We ran PBEsol on a brannerite-type CdV2O6(010) slab (7.1 Å slab) and found that its electron affinity is 4.71 eV.
When a Hf3Sb2S3(10-10) slab (#189) (6.2 Å slab) is calculated with r2SCAN, the electron affinity is 3.48 eV.
When a sheet of BiSbSe2Te is calculated with r2SCAN (remark: doubtful), the electron affinity is 4.29 eV.
We ran r2SCAN on the (10-10) surface of In6SbAs2P3 (P31m) (13.0 Å film) and found that its electron affinity is 3.99 eV.
When a t-HfO2(100) slab (10.8 Å slab) is calculated with rev-vdW-DF2, the electron affinity is 2.32 eV. In the lab, HfO2 (phase not stated) shows an electron affinity of 2.5 eV.
When the (010) surface of Zn5S3SeTe (Imm2) (3.9 Å film) is calculated with HSEsol, the electron affinity is 2.95 eV.
We ran LDA on a sheet of orthorhombic GeS (#62) (1-layer slab) (remark: doubtful: it relaxed to a cell whose proportions differ from the given one's by over 8%) and found that its electron affinity is 3.52 eV. In experiments on GeS (Pnma), the electron affinity is 4.11 eV (photoemission ionisation energy minus band gap).
When the (110) surface of InGaN2 (I-42d) (6.8 Å film) is calculated with PBE, the electron affinity is 4.58 eV.